Calculated properties

Crystal	Symmetry	System	Method	Result	experiment
triclinic elemental sulfur (S)	P-1, no. 2	at 1 GPa	r²SCAN+D3(BJ)	unit cell dimension a 5.275 Å; unit-cell parameter b 9.509 Å; lattice parameter c 14.12 Å; mass per unit volume 2.191 g/cm3; mean nearest-neighbour distance 2.043 Å; distance from sulfur to the closest atom in its first coordination shell 2.039 Å	S (rhombic α, Fddd) at ambient pressure: density 2.07 g/cm³ (293 K)
Ru8Si	I4/mmm	+1.2% uniaxial strain along [110]	r2SCAN	unit cell dimension a 8.044 Å; lattice parameter c 3.765 Å; mass per unit volume 11.41 g/cm3; mean nearest-neighbour distance 2.615 Å; distance from ruthenium to the closest atom in its first coordination shell 2.604 Å; longest Ru–X distance (X = first-shell neighbor) 2.745 Å	-
orthorhombic CeGa	Cmcm, no. 63	-	PBEsol	unit cell dimension a 4.289 Å; unit-cell parameter b 11.03 Å; lattice parameter c 4.071 Å; mass per unit volume 7.238 g/cm3; mean nearest-neighbour distance 2.822 Å; closest interatomic contact involving gallium 2.573 Å	a = 4.473, b = 11.339, c = 4.201 Å (on the paper's own axes)
orthorhombic Pd5Ag2Cu2Sn3	Imm2, no. 44	-1.2% uniaxial strain along [001]	r2SCAN	unit cell dimension a 4.000 Å; unit-cell parameter b 12.04 Å; lattice parameter c 8.104 Å; mass per unit volume 10.47 g/cm3; mean nearest-neighbour distance 2.734 Å; distance from silver to the closest atom in its first coordination shell 2.755 Å	-
monoclinic C16H10HgN4S4	C2, no. 5	at 1 GPa	HSE06+D3	unit cell dimension a 22.88 Å; unit-cell parameter b 4.831 Å; lattice parameter c 7.934 Å; mass per unit volume 2.356 g/cm3; mean nearest-neighbour distance 1.257 Å; distance from sulfur to the closest atom in its first coordination shell 1.629 Å	C16H10HgN4S4 (C2): a = 23.066, b = 5.003, c = 8.022 Å (single crystal, 105 K, single-crystal diffraction, on the paper's own axes)
tetragonal Fe3B2	P4/mbm, no. 127	at 6 GPa	PBEsol	unit cell dimension a 5.401 Å; mass per unit volume 7.668 g/cm3; mean nearest-neighbour distance 2.019 Å; distance from iron to the closest atom in its first coordination shell 2.124 Å; longest Fe–X distance (X = first-shell neighbor) 2.149 Å; relative volume change -2.158 %	-
monoclinic Cu2Al9	P21/c, no. 14	-	r2SCAN	unit cell dimension a 6.160 Å; unit-cell parameter b 6.268 Å; lattice parameter c 8.889 Å; mass per unit volume 3.614 g/cm3; mean nearest-neighbour distance 2.489 Å; β (conventional cell) 97.89 degrees	-
orthorhombic Mn5Co6Si	Immm, no. 71	+4.5% biaxial strain in the (001) plane	PBEsol	unit cell dimension a 4.130 Å; unit-cell parameter b 5.855 Å; lattice parameter c 11.50 Å; mass per unit volume 7.837 g/cm3; mean nearest-neighbour distance 2.401 Å; distance from silicon to the closest atom in its first coordination shell 2.388 Å	-
ScPt5In2	I4/mmm	-1.5% biaxial strain in the (001) plane	r2SCAN	unit cell dimension a 4.076 Å; lattice parameter c 15.92 Å; mass per unit volume 15.69 g/cm3; mean nearest-neighbour distance 2.813 Å; distance from indium to the closest atom in its first coordination shell 2.802 Å; longest In–X distance (X = first-shell neighbor) 2.901 Å	-
orthorhombic KTl3I4	Cmmm, no. 65	-	PBEsol	unit cell dimension a 9.797 Å; unit-cell parameter b 13.84 Å; lattice parameter c 4.888 Å; mass per unit volume 5.812 g/cm3; mean nearest-neighbour distance 3.455 Å	-
trigonal SrMgAg2In2	P-3m1, no. 164	+0.5% biaxial strain in the (0001) plane	r2SCAN	unit cell dimension a 4.781 Å; lattice parameter c 7.594 Å; mass per unit volume 6.155 g/cm3; mean nearest-neighbour distance 2.948 Å; distance from indium to the closest atom in its first coordination shell 2.774 Å; longest In–X distance (X = first-shell neighbor) 3.527 Å	-
monoclinic Cu4Cd2SnSiS2Se6	Cm, no. 8	+3% uniaxial strain along [001]	HSE06	unit cell dimension a 10.87 Å; unit-cell parameter b 8.142 Å; lattice parameter c 8.346 Å; mass per unit volume 5.233 g/cm3; mean nearest-neighbour distance 2.365 Å; distance from tin to the closest atom in its first coordination shell 2.425 Å	-
tetragonal Nb4N3	-	-	r2SCAN	unit cell dimension a 4.395 Å; lattice parameter c 8.615 Å; mass per unit volume 8.256 g/cm3; mean nearest-neighbour distance 2.173 Å	a = 4.386, c = 8.683 Å (γ); NbN0.75 (alloy, γ, I4/mmm): density 8.32 g/cm³ (pycnometric)
orthorhombic MgTa2S4	Imm2, no. 44	at 4 GPa	HSE06	unit cell dimension a 3.287 Å; unit-cell parameter b 13.16 Å; lattice parameter c 5.639 Å; mass per unit volume 7.002 g/cm3; mean nearest-neighbour distance 2.453 Å; distance from magnesium to the closest atom in its first coordination shell 2.518 Å	-
SiO2	C2/m	-	HSE06	unit cell dimension a 10.41 Å; unit-cell parameter b 15.13 Å; lattice parameter c 8.955 Å; mass per unit volume 1.762 g/cm3; mean nearest-neighbour distance 1.605 Å; β (conventional cell) 105.4 degrees	SiO2 (α-tridymite): density 2.27 g/cm³ (298 K)
tetragonal Al5N4P	I-4m2, no. 119	-	r2SCAN	unit cell dimension a 3.252 Å; lattice parameter c 22.66 Å; mass per unit volume 3.074 g/cm3; mean nearest-neighbour distance 1.956 Å	-
monoclinic TaTiPtSe6	Cm, no. 8	-	r²SCAN+rVV10	unit cell dimension a 13.60 Å; unit-cell parameter b 3.597 Å; lattice parameter c 8.715 Å; mass per unit volume 7.333 g/cm3; mean nearest-neighbour distance 2.522 Å; β (conventional cell) 107.5 degrees	-
Mg3Sn4GeO8	Pm	at 3 GPa	rev-vdW-DF2	unit cell dimension a 6.146 Å; unit-cell parameter b 3.364 Å; lattice parameter c 11.80 Å; mass per unit volume 5.100 g/cm3; mean nearest-neighbour distance 2.028 Å	-
tetragonal MgHgGe2P4	I-4, no. 82	-1.2% uniaxial strain along [001]	HSE06	unit cell dimension a 5.752 Å; lattice parameter c 10.64 Å; mass per unit volume 4.660 g/cm3; mean nearest-neighbour distance 2.381 Å; distance from phosphorus to the closest atom in its first coordination shell 2.327 Å; longest P–X distance (X = first-shell neighbor) 2.562 Å	-
trigonal ScGaN2	P3m1, no. 156	at 1.5 GPa	PBEsol	unit cell dimension a 3.350 Å; lattice parameter c 5.212 Å; mass per unit volume 4.677 g/cm3; mean nearest-neighbour distance 1.978 Å; distance from gallium to the closest atom in its first coordination shell 1.938 Å; longest Ga–X distance (X = first-shell neighbor) 2.007 Å	-
monoclinic V2Sn3Se10	C2/m, no. 12	-	r²SCAN+D3(BJ)	unit cell dimension a 13.74 Å; unit-cell parameter b 3.665 Å; lattice parameter c 14.51 Å; mass per unit volume 5.678 g/cm3; mean nearest-neighbour distance 2.577 Å; β (conventional cell) 93.03 degrees	-
kyanite (Al2SiO5)	P-1	-1% biaxial strain in the (001) plane	r2SCAN	unit cell dimension a 5.512 Å; unit-cell parameter b 7.051 Å; lattice parameter c 7.886 Å; mass per unit volume 3.724 g/cm3; mean nearest-neighbour distance 1.716 Å	Al2SiO5 (P-1): a = 7.12, b = 7.848, c = 5.574 Å (single crystal, single-crystal X-ray diffraction, on the paper's own axes); unstrained Al2SiO5 (kyanite, P-1): density 3.61 g/cm³ (specific gravity of mineral)
rhombohedral Ba2PtCu	R3m, no. 160	-	r2SCAN	unit cell dimension a 4.497 Å; lattice parameter c 25.34 Å; mass per unit volume 5.987 g/cm3; mean nearest-neighbour distance 2.940 Å; distance from platinum to the closest atom in its first coordination shell 2.596 Å; longest Pt–X distance (X = first-shell neighbor) 2.596 Å	-
PtNi6Au	P4/mmm	-2.25% biaxial strain in the (001) plane	PBEsol	unit cell dimension a 3.539 Å; lattice parameter c 7.429 Å; mass per unit volume 13.28 g/cm3; mean nearest-neighbour distance 2.502 Å; distance from nickel to the closest atom in its first coordination shell 2.502 Å; longest Ni–X distance (X = first-shell neighbor) 2.594 Å	-
NiAs-type PtSn	P63/mmc, no. 194	+2.25% biaxial strain in the (11-20) plane	r2SCAN	unit cell dimension a 4.184 Å; lattice parameter c 5.605 Å; mass per unit volume 12.58 g/cm3; mean nearest-neighbour distance 2.766 Å; distance from tin to the closest atom in its first coordination shell 2.766 Å; longest Sn–X distance (X = first-shell neighbor) 2.772 Å	unstrained PtSn (NiAs type, P63/mmc): a = 4.1, c = 5.42 Å; unstrained PtSn (niggliite, nickeline group, P63/mmc): density 13.18 g/cm³
C16H11ClO	P1	+2.25% uniaxial strain along [010]	r²SCAN+D3(BJ)	unit cell dimension a 3.815 Å; unit-cell parameter b 6.576 Å; lattice parameter c 11.99 Å; mass per unit volume 1.465 g/cm3; mean nearest-neighbour distance 1.168 Å; distance from oxygen to the closest atom in its first coordination shell 1.226 Å	C16H11ClO (P1): a = 3.865, b = 6.523, c = 12.17 Å (single crystal, 100 K, single-crystal X-ray diffraction, on the paper's own axes)
ScGeSe3	Cmc21	-	r²SCAN+rVV10	unit cell dimension a 3.780 Å; unit-cell parameter b 18.93 Å; lattice parameter c 6.704 Å; mass per unit volume 4.908 g/cm3; mean nearest-neighbour distance 2.567 Å	-
Nb8Pd	Fmmm	-	r2SCAN	unit cell dimension a 4.631 Å; unit-cell parameter b 9.913 Å; lattice parameter c 13.82 Å; mass per unit volume 8.899 g/cm3; mean nearest-neighbour distance 2.814 Å	-
tetragonal Ba2YFe3O8	P4/mmm, no. 123	-	r2SCAN	unit cell dimension a 3.911 Å; lattice parameter c 11.92 Å; mass per unit volume 6.001 g/cm3; mean nearest-neighbour distance 2.092 Å; distance from oxygen to the closest atom in its first coordination shell 1.847 Å; longest O–X distance (X = first-shell neighbor) 2.210 Å	a = 3.917, c = 11.825 Å (295 K, neutron powder diffraction)
rhombohedral Al5NAs2Sb2	R3m, no. 160	-	r2SCAN	unit cell dimension a 3.994 Å; lattice parameter c 49.36 Å; mass per unit volume 3.962 g/cm3; mean nearest-neighbour distance 2.343 Å	-
tetragonal Nb3Ni4	I4/mmm, no. 139	-1.5% biaxial strain in the (110) plane	r2SCAN	unit cell dimension a 3.153 Å; lattice parameter c 19.08 Å; mass per unit volume 8.995 g/cm3; mean nearest-neighbour distance 2.544 Å; distance from niobium to the closest atom in its first coordination shell 2.540 Å; longest Nb–X distance (X = first-shell neighbor) 3.153 Å	-
trigonal Mo3Se4Te2	P3m1, no. 156	-	HSE06+D3	unit cell dimension a 3.334 Å; lattice parameter c 20.82 Å; mass per unit volume 7.116 g/cm3; mean nearest-neighbour distance 2.572 Å; distance from tellurium to the closest atom in its first coordination shell 2.672 Å; longest Te–X distance (X = first-shell neighbor) 2.672 Å	-